Computed values

Crystal; Space group; System; Theory; Remark; Result; measured
NH4CoPO4·6H2O; Pmn21; -; r²SCAN+U+rVV10; the magnetic order is undecided; net magnetization 0.10 μB per atom; -
Be4Te3Se; P-4m2; -; diffusion Monte Carlo on cohesion (with LDA's fixed nodes); -; atomisation energy per atom calculated with diffusion QMC 3.53 eV/atom; -
NbMnSi; P-62m; (10-11) surface; r2SCAN; -; surface energy 2.53 J/m^2; -
CdAl4As4S; R3m; -; r2SCAN; -; "density ρ 3.94 g/cc; decomposition energy ΔE_d (compound minus competing phases) -11 meV/atom; cohesive energy E_c 3.66 eV/atom"; -
Zr2TaC2; C2/c; -; r2SCAN; -; "modulus of rigidity 130 GPa; Young's modulus of elasticity 318 GPa"; -
Mn3Ga4(31-1) surface; C2/m; -; r2SCAN; -; surface energy 1.12 J/m^2; -
Cu2Sb-type MnAlGe; -; -; r2SCAN; -; "maximum local moment m_max 2.56 μB; magnetization 0.62 T; magnitude of the spin polarization at the Fermi level 46 %; magnetic energy difference ΔE = E_other − E_FM (lowest-energy other order) 24.7 meV per magnetic atom"; ordered moment = 1.7 μB (Cu2Sb type, for Mn, M(I) site), saturation magnetisation = 0.36 T
HoAlO3 perovskite; -; -; r²SCAN+U; 4f moments left out; net magnetization 0.00 μB per atom; -
SrIr4B4(310) surface; P42/n; -; PBEsol; -; work function Φ 4.48 eV; -
CaZn2N2; P-3m1; -; r²SCANh; -; calculated band gap 1.81 eV; band gap = 1.92 eV (trigonal, isostructural to CaMg2N2, ceramic, 300 K, photoluminescence)
V5Ga2C3; R-3m; -; r²SCAN+DMFT at 600 K with a fixed double counting, paramagnetic; -; "paramagnetic DMFT band gap 0.0 eV; m*/m_DFT from DMFT 1.21; DMFT Sommerfeld coefficient C_el/T per formula unit 14.0 mJ/(mol K²); largest equal-time local moment ⟨m_z²⟩^(1/2) from dynamical mean-field theory (DMFT) 1.78 μB; largest long-lived local moment along one axis in paramagnetic DMFT 0.15 μB"; -
TiMnPt2; P4/mmm; -; r2SCAN; -; enthalpy of formation -0.86 eV/atom; -
UMoO5; Pcca; -; derived from the RPA on the spins' coupling (on r²SCAN+U's orbitals); too small to rank the orders; RPA energy of the ferromagnetic state relative to the most stable antiparallel order 2.6 meV per magnetic atom; -
BaPb2As2; R-3m; -; rev-vdW-DF2; -; enthalpy of formation -0.58 eV/atom; -
Sr2InOsO6; P21/c; -; HSE06; -; net magnetization 0.00 μB per atom; -
fayalite (Fe2SiO4); -; -; HSE06; -; "bulk modulus K at the HSE06 level 136 GPa; HSE06 shear modulus G 44.7 GPa; Young's modulus E from the HSE06 hybrid functional 121 GPa"; bulk modulus = 137.9 GPa (olivine, single crystal, 298 K, adiabatic, Hill average of single-crystal constants, resonance), shear modulus = 50.7 GPa (295 K, Voigt-Reuss-Hill average of measured elastic constants), Young's modulus = 141 GPa (296 K, from the bulk modulus and Poisson's ratio measured by Chung)
Na4RhO4; I4/m; -; r2SCAN; -; bulk modulus B_0 50 GPa; -
Hf2Ni3Ga5; Cmc21; -; r2SCAN; -; "modulus of rigidity 64 GPa; Young's modulus of elasticity 168 GPa"; -
Ti4SiC2; P63/mmc; double counting: fixed, bands: r2scan, kelvin: 600; r²SCAN+DMFT at 600 K with a fixed double counting; -; proportion of states on the magnetic ions at the poorer edge of the DMFT band gap, defined as 0 if the gap is absent or set by a broad band 0.00 %; -
Cd2Sb2O7; Fd-3m; -; HSE06; -; atomic volume 12.4 Å³/atom; -
L12 Fe3Ni; -; double counting: fixed, bands: r2scan, kelvin: 600; r²SCAN+DMFT at 600 K with a fixed double counting; -; proportion of states on the magnetic ions at the poorer edge of the DMFT band gap, defined as 0 if the gap is absent or set by a broad band 0.00 %; -
MnIr2Ga4(11-20) surface; R-3m; -; r2SCAN; -; surface energy 1.37 J/m^2; -
TiP2S6; Fdd2; -; HSE06; -; calculated band gap 2.33 eV; -
GaAlP2; P-4m2; -; r2SCAN; -; "modulus of rigidity 54 GPa; Young's modulus of elasticity 136 GPa"; -
CoAl3O6; R3; -; HSE06; -; calculated band gap 4.77 eV; -
Ba2SiS4; Pnma; -; diffusion Monte Carlo on cohesion (with LDA's fixed nodes); -; atomisation energy per atom calculated with diffusion QMC 4.801 eV/atom; -
YPt2Si(211) surface; Pnma; -; r2SCAN; -; surface energy 1.42 J/m^2; -
Hg3CdTe4; P-43m; -; HSE06; -; calculated smallest valence-to-conduction band separation at the same k-point 0.33 eV; -
pseudobrookite-type MgTi2O5; -; -; HSE06; -; calculated band gap 4.48 eV; band gap = 3.4 eV (pseudobrookite)
Ho2CTe(10-14) surface; R-3m; -; r²SCAN+rVV10; -; work function Φ 3.70 eV; -
Cs2S2; Immm; -; diffusion Monte Carlo on cohesion (with LDA's fixed nodes, against r²SCAN); -; DMC correction to E_coh 0.09 eV/atom; -
Rh2FeSn; I4/mmm; -; the RPA on formation and cohesion (on r²SCAN's orbitals); from white Sn; formation energy from exact exchange plus RPA correlation (EXX+RPA) -0.449 eV/atom; -